Simulation summary

Y₆AsSb₅ [C2/m] by DFT-PBEsol -> bulk modulus 68 GPa
Cr5Fe3 [Cmmm], (010) surface, 3.9 Å film by MEAM (force field) -> surface energy 2.24 J/m²
NaSbS2, (001) film, about 11 Å thick, with Ag for the outermost Na by DFT-PBEsol -> ionization potential 5.14 eV
Rb₂LiRhH₆ (rubidium lithium rhodium hydride) [P3̄m1], (112̄0) face, 5.9 Å film by DFT-PBEsol -> calculated smallest direct gap 2.758 eV
Hf₂SeTe₃ [P3̄m1], neutral Hfᵢ center, 36-atom cell by r2SCAN+D3(BJ) -> calculated gap between filled and empty levels 0.000 eV
intermetallic MoCoGa [F4̄3m] by HISS -> calculated band gap 0.64 eV
BiSrSe₂F, Si(Bi) center in a sheet, 1 in 4 by DFT-r2SCAN (remark: doubtful) -> electron affinity 4.55 eV
PbCs₂F₂Cl₂ [I4/mmm] by DFT-PBEsol -> mean electron effective mass 0.55 electron masses
Ge2Bi3SbTe8 [P1], neutral Te-on-Bi antisite (site 1 of 3), 28-atom cell, from the pure elements by DFT-r2SCAN (remark: doubtful: it includes the strain energy of another functional's geometry) -> formation energy 1.39 eV
intermetallic Y₂Zn₂Al [P4/mbm], (100) face, 6.9 Å film by HSE12 -> work function 2.89 eV
La₃Cu₄P₄ (lanthanum copper phosphide) [Immm], neutral Oᵢ center, 33-atom cell, from the pure elements by MACE-MPA-0 (machine-learned potential) (remark: doubtful: it relaxed to a cell whose proportions differ from the given one's by over 8%) -> formation energy -3.70 eV
Ga₄In₄P₃As₅ [Pm], Bi(As) center (site 3 of 5), 1 in 10 by PBEsol+D3(BJ) (remark: doubtful: it includes the strain energy of another functional's geometry) -> substitution energy 1.06 eV
BaTeSe [Imm2] by r2SCAN+SOC -> density of states within about 0.2 eV of the Fermi level 0.200 states/eV per atom
Ga₂MgSe₂Te₂ [C2], Li(Mg) center, 1 in 5 by DFT-HSE06 (remark: doubtful: it includes the strain energy of another functional's geometry) -> substitution energy 1.19 eV
ScFeSi (scandium iron silicide) [I4/mmm] by HISS -> calculated band gap 0.00 eV
TiHf₅NbC₇ (titanium hafnium niobium carbide) [Cm], neutral Nb(Hf) center (site 5 of 5), 42-atom cell, from the pure elements by DFT-r2SCAN -> formation energy 0.55 eV
foordite (SnNb₂O₆) by PBEsol0+SOC -> volume 12.6 Å³ per atom [lab value: volume = 12.87 Å³/atom (diffraction)]
CdPbHg6Se8 [Pm] by DFT-PBEsol -> energy of mixing from CdHg3Se4 and PbHg3Se4 in the Pmn21 structure 4.518 meV/atom
TiMn₂O₆ (titanium manganese oxide) [P3̄1m], (101̄0) face, 4.1 Å film by DFT-PBEsol (remark: not the ground state; doubtful) -> surface energy 2.14 J/m²
Pt₂AuTe₃ (platinum gold telluride) [P3̄m1], (0001) face, 15.3 Å film by DFT-HSE06 -> calculated band gap 0.00 eV
orthorhombic RuB₂ by WC -> calculated band gap 0.00 eV [lab value: band gap = 0 eV (orthorhombic layered, puckered boron honeycomb, metallic, no gap)]
Ba₂GaSnAs (barium gallium tin arsenide) [P1̄] by DFT-PBEsol -> calculated gap between filled and empty levels 0.000 eV
CuAu-type IrNb, Ga(Nb) center, 1 in 16 by DFT-r2SCAN -> lattice constant a 2.863 Å, lattice constant c 3.842 Å, mean distance from the doped site to its 12 nearest neighbours 2.796 Å, change in volume per atom -0.555 %
VTaC₂ (vanadium tantalum carbide) [P3], Mo(Ta) center (site 3 of 3), 1 in 9 by TM (remark: doubtful: it includes the strain energy of another functional's geometry) -> substitution energy 0.49 eV